First-principles data

1. TaZr3Si4 in Pm: MACE-MPA-0 (machine-learned potential) volume 17.0 Å³/atom
2. Si4C3Ge in Pmm2, (001) plane strained biaxially by +1%: PET-MAD-S 1.6 (machine-learned potential) volume 12.5 Å³/atom
3. InGa3P2Bi2 in Pm: PET-OMat-S (machine-learned potential) volume 27.9 Å³/atom
4. Co4Zr3Ge4 in Immm: PET-OMat-S (machine-learned potential) volume 15.1 Å³/atom
5. Be5Se2Te3 in I-4m2, pressure: 12 GPa: sX-LDA volume 17.1 Å³/atom
6. MoNi2Si3 in R3m: HSE06 volume 13.5 Å³/atom
7. Mo5Ti in P4/mmm: BLYP volume 16.5 Å³/atom
8. In7P2As3Sb2 in R3m, uniaxial strain ε = -2.25% along [1-100]: r2SCAN volume 29.3 Å³/atom
9. SeOCl2 in P21/m: vdW-DF3-opt2 volume 23.8 Å³/atom
10. Sn2Ca2SrBa in Pmn2_1: CAM-B3LYP+SOC volume 36.6 Å³/atom
11. Sn3Mo2Sb in Fmm2: PET-OMat-S (machine-learned potential) volume 21.0 Å³/atom
12. IrV in Pm-3m: LAK volume 14.5 Å³/atom [measured: IrV (P4/mmm): volume 14.00 Å³/atom (diffraction)]
13. NbSn2Te6 in C2/m: r2SCAN+rVV10 volume 30.9 Å³/atom
14. AuRb3Br2 in Immm: PBEsol volume 40.3 Å³/atom
15. HfPtSe2Te2 in Cm: r2SCAN+D3(BJ) volume 25.9 Å³/atom
16. HgBaAsH in P4/nmm, (001) plane strained biaxially by -1.5%: HSE03 volume 22.9 Å³/atom
17. In6Ir in P4/mmm, pressure: 1 GPa: MACE-MPA-0 (machine-learned potential) volume 24.3 Å³/atom
18. Pt6VTa in Cmmm, (001) plane strained biaxially by +1.6%: PET-OMat-S (machine-learned potential) volume 15.8 Å³/atom
19. B4N2PAs in P3m1, pressure: 12 GPa: HSE06 volume 8.7 Å³/atom
20. Cu4FeS4 in I-42m, uniaxial strain ε = +1% along [001]: HISS volume 17.2 Å³/atom
21. NiV5 in P2/m, (001) plane strained biaxially by +1.5%: HISS volume 12.6 Å³/atom
22. C49 TiSi2: r2SCAN volume 14.2 Å³/atom [measured: TiSi2 (Fddd): volume 14.14 Å³/atom (diffraction)]
23. SiGe in Pmma: r2SCAN volume 21.3 Å³/atom
24. Y3InO in Pm-3m: r2SCAN volume 21.7 Å³/atom